First-principles data

Within r2SCAN meta-GGA, Ti2PdNi3Al2 in No. 115 (+3% shear strain between [001] and [100]) is found to have a lowest zone-center optical phonon frequency (negative if imaginary) of 78.17 cm^-1.
2H-GaP (at 1.5 GPa) was studied in GFN1-xTB (tight binding), where its average volume per atom equals 22.1 Å³ per atom. In the lab, GaP (F-43m) at ambient pressure shows a volume of 20.24 Å³/atom (diffraction).
Within rev-vdW-DF2, Hf2Mo in No. 164 is found to have an electronic density of states near the Fermi level (within about 0.2 eV) of 1.175 states/eV per atom.
Within r2SCAN meta-GGA, Zn5Se3STe in No. 8 (+2% biaxial strain in the (001) plane, other dimensions held) is found to have a lowest zone-center optical phonon frequency (negative if imaginary) of 52.36 cm^-1, a mean clamped-ion dielectric constant of 6.606 and a mean long-wavelength refractive index of 2.570.
Within r2SCAN meta-GGA, Ag2Ga2GeO6 in C2/m (at 9 GPa) is found to have a lowest zone-center optical phonon frequency (negative if imaginary) of 41.60 cm^-1.
GaBP2 in No. 156 (+1.6% biaxial strain in the (10-10) plane) was studied in sX-LDA, where its calculated Eg^dir equals 1.295 eV.
Within r2SCAN meta-GGA, cubic BaF2 in No. 225 (started as C2/m) is found to have a formation energy per atom of -4.18 eV/atom. When it is measured, the formation enthalpy is -1207.1 kJ/mol (298 K).
ZrPt2Cu in No. 139 was studied in DFT (PBEsol), where its θD from elastic constants equals 316.6 K.
Within PET-OMat-S (machine-learned potential), Ga6N5As in No. 157 is found to have an elastic modulus C44 of 72.93 GPa, a polycrystalline Poisson's ratio ν (Hill average) of 0.242, an empirically estimated Vickers hardness of 12.76 GPa, a polycrystalline longitudinal elastic wave velocity vl of 6.518 km s⁻¹, a vt (polycrystal) of 3.802 km s⁻¹ and a θD from elastic constants of 529.5 K.
Na2LiRhCl6 in No. 146 was studied in r2SCAN meta-GGA (remark: doubtful), where its effective mass of electrons equals 4.43 m0.
Within HSE06 hybrid DFT, AlSiTe3 in P-31m (on the lattice of InSiTe3) is found to have a calculated band gap of 1.59 eV.
Within DFT (PBEsol), Al3BN2P2 in No. 156 (remark: without LO-TO splitting) is found to have a maximum zone-center phonon frequency (no LO-TO splitting) of 865 cm^-1.
Ag2HgSiOTe3 in No. 8 was studied in MACE-MPA-0 (machine-learned potential), where its formation energy per atom equals -0.39 eV/atom.
Within MACE-MPA-0 (machine-learned potential), Sc2InAlN4 in No. 160 is found to have an average volume per atom of 11.2 Å³ per atom.
LuScGa4S8 in No. 12 was studied in PET-MAD-S 1.6 (machine-learned potential), where its average volume per atom equals 20.7 Å³ per atom.
CaHfGeO5 in C2/c (+1% biaxial strain in the (001) plane) was studied in r2SCAN meta-GGA, where its lowest zone-center optical phonon frequency (negative if imaginary) equals 28.78 cm^-1, its mean clamped-ion dielectric constant equals 3.519 and its mean long-wavelength refractive index equals 1.876.